Crystal; Symmetry; Case; lab value; Functional; Volume [A^3/atom]
orthorhombic VSi2C3; Cmc2_1, #36; Cmc21 order with 56% unlike pairs; -; GGA-PBEsol; 11
trigonal InAl3B2N6; P3m1, #156; at 10 GPa; -; SCAN; 9
hexagonal AgInAl2O4; P-6m2, #187; -; -; MACE-MPA-0 (machine-learned potential); 12
orthorhombic Nb4Ir3Rh; Pmmm, #47; -; -; PET-OMat-S (machine-learned potential); 16
cubic Cr2Ru; Fd-3m, #227; -; -; OFR2; 12
RbMgBiCl6; P312; at 3 GPa; -; LDA; 26
orthorhombic CdMg3Te4; Pmm2, #25; -; -; r²SCAN; 34
C7H4Br2O; P21/m; -; volume 12.96 Å³/atom (123 K, diffraction); r2SCAN+rVV10; 12
trigonal Ba2MgS3; P-3m1, #164; -; -; HSE06; 27
A15 V3Pt; Pm-3n; +1% biaxial strain in the (001) plane; unstrained V3Pt (Pm-3n): volume 13.95 Å³/atom (diffraction); GGA-PBEsol; 14
monoclinic VMoSiGe3; Cm, #8; -; -; r2SCAN+SOC; 14
orthorhombic BaSrPbF6; Imm2, #44; -2% uniaxial strain along [100]; -; r²SCAN; 18